Simulation summary

Compound, Symmetry, Functional, Result, lab value
Hf6Ni16Si7, #225, r²SCAN, DOS at EF 0.50 per eV per atom, -
BaAl2Ge2, #139, r²SCAN, volume per atom 24 Å^3/atom, volume = 23.56 Å³/atom (diffraction)
Sc2Ir5Sb, Pbam, r²SCAN, Sb 5p electron count per atom (filled states) 3.4; DOS-weighted average of E − EF over occupied Sb 5p states -5.10 eV, -
Mg2RhHg2, #139, r²SCAN, width of the energy range where the principal components of Re ε differ in sign 0.00 eV; mean interband ε″ (800–2500 nm) 36, -
Mo2IrPt, #47, r²SCAN, DOS at EF 0.67 per eV per atom, -
Zr10MnSb5, #97, r²SCAN, max. atomic-sphere spin moment ms 3.62 μ_B, -
ScNb2Pt9, #123, r²SCAN, mean interband ε″ (800–2500 nm) 30, -
Cs2PdAt6, #225, HSE06, calculated band-gap energy 0.0 eV, -